{"compound": "FeNiSi4", "space_group": "P4/mmm", "method": "DFT (r2SCAN)", "largest atomic magnetic moment [μ_B]": 0.74, "spontaneous magnetization [T]": 0.00, "magnitude of the spin polarisation P at the Fermi energy [%]": 0.00, "energy by which FM order is favored over the best competing order [meV per magnetic atom]": -21}
{"compound": "mikasaite (Fe2O12S3)", "observed": "density 3.097 g/cm³", "method": "DFT (r2SCAN)", "density [g/cc]": 3.02, "energy relative to the most stable decomposition products [meV atom⁻¹]": -176, "cohesive energy [eV/atom]": 4.58}
{"compound": "Al3Ti2(201) surface", "space_group": "C2/m", "method": "DFT-PBEsol", "surface energy [J/m^2]": 1.66}
{"compound": "HfMo2", "space_group": "Fd-3m", "method": "DFT (r2SCAN)", "magnetic moment per atom [μB/atom]": 0.00}
{"compound": "HfO6Zr2", "space_group": "P21/c", "method": "r²SCAN (on a learned potential's structures, which DFT didn't relax again where its forces were small, with any size correction from that potential's own relaxations)", "lowest energy barrier for long-range migration of interstitial Cu [eV]": 1.71}
{"compound": "Cl2Nd5Zn4", "space_group": "I4/mmm", "method": "r²SCAN+rVV10", "G [GPa]": 23, "Young's modulus E [GPa]": 61}
{"compound": "Ra4CuAsS3", "space_group": "P63/mmc", "system": "(10-16) surface", "method": "DFT (r2SCAN)", "surface energy [J/m^2]": 0.62}
{"compound": "Sb2Se3(100) surface", "space_group": "Pnma", "observed": "ionisation energy 5.13 eV (orthorhombic, Pbnm setting, (100) face, XPS valence band edge and secondary electron cut-off); Sb2Se3 (Pnma): electron affinity 4.15 eV", "method": "r²SCAN+rVV10", "χ (semilocal DFT) [eV]": 4.04, "semi-local DFT ionization potential (IP) [eV]": 5.11}
{"compound": "K2MoO4", "space_group": "C2/m", "method": "hybrid DFT (HSE06)", "calculated E_gap [eV]": 5.88}
{"compound": "Sn3WO6", "space_group": "C2/c", "method": "DFT-PBEsol", "density [g/cc]": 6.45, "energy relative to the most stable decomposition products [meV atom⁻¹]": 16}
{"compound": "Nb2ReRuAu2", "space_group": "Pmma", "method": "DFT (r2SCAN)", "formation energy [eV/atom]": -0.19}
{"compound": "Ta36InSi17C18", "space_group": "P-6m2", "system": "(10-11) surface", "method": "DFT (r2SCAN)", "surface energy [J/m^2]": 2.27}